Calculated properties

crystal  space group  system  functional  remark  result  lab value
Zn4S2SeTe  I-42m  -  PET-MAD-S 1.6 (machine-learned potential)  -  lowest optical-branch frequency at the BZ center (negative for an imaginary mode) 79.73 cm^-1  -
LaNiO6Br  P312  -  BLYP  not the ground state; doubtful  atomic volume 14 Å³/atom  -
Fe5B2Si  I4/mcm  at 6 GPa  DFT (PBEsol)  -  lattice parameter a 5.430 angstrom; cell parameter along the c axis 10.03 angstrom; density ρ 7.388 g/cm^3; nearest-neighbor distance averaged over all atoms 2.080 angstrom; minimum first-shell coordination distance d_min of Fe 2.100 angstrom; maximum first-shell Fe–neighbour separation r_max 2.154 angstrom  Fe5B2Si (tetragonal Cr5B3-type, I4/mcm) at ambient pressure: a = 5.556, c = 10.348 Å (X-ray powder diffraction)
MgAgAlSe3  Cm  -  MS0  -  CBM effective mass 0.19 m_e  -
Pt4Ag3Sn  I4/mmm  -  hybrid DFT (HSE06)  -  heat of formation -0.2 eV atom⁻¹  -
C28H30O2S2  P-1  at 2 GPa  DFT (LDA)  -  harmonic mean of the directional hole effective masses 1.855 m_e  -
anti-Ruddlesden-Popper Sr4Sb2O  I4/mmm  -  MACE-MPA-0 (machine-learned potential)  -  atomic volume 31 Å³/atom  -
Ta5W4Mo  P4/mmm  -1.5% uniaxial strain along [110]  PET-MAD-S 1.6 (machine-learned potential)  -  atomic volume 17 Å³/atom  -
CaPd3Si2  P6/mmm  -  DFT (r2SCAN)  -  electronic DOS in a window of about ±0.2 eV centered on the Fermi energy 0.468 states/eV per atom; VRH shear modulus G 57.12 GPa; VRH-averaged elastic modulus E 149.6 GPa; C11 183.0 GPa; C12 80.86 GPa; C13 103.6 GPa  -
W2B  I4/mcm  +5.4% shear strain between [001] and [100]  SG4  -  electronic DOS in a window of about ±0.2 eV centered on the Fermi energy 0.545 states/eV per atom  -
Hf5TaAg2  P-4m2  +2.4% uniaxial strain along [001]  PET-MAD-S 1.6 (machine-learned potential)  -  energy relative to the unstrained structure 6.909 meV atom⁻¹; uniaxial stress σ (positive in tension) 4.634 GPa  -
C3H4I2O2  P21/c  at 1.5 GPa  rVV10  doubtful  CBM effective mass 5.51 m_e  -
SmAu2Ge2  I4/mmm  -  WC  -  net magnetic moment μ 1.1 Bohr magnetons per atom  -
TiSnPt2S8  P2/m  -  vdW-DF3-opt1  -  theoretical bandgap energy 0.0 eV  -
C26H8Br2F14N2O4  P-1  -  r²SCAN+D3(BJ)  -  theoretical smallest direct gap 1.956 eV  -
In2Hf2O7  C2/m  -  DFT (PBEsol)  -  E_onset (α = 10 μm⁻¹) 4.307 eV; reflectance R at λ = 589 nm 12.40 %; optical constant n at 589 nm 2.087; optical extinction coefficient at a wavelength of 589 nm 0.000; optical constant n at 193 nm 2.195; optical extinction coefficient at a wavelength of 193 nm 0.754  -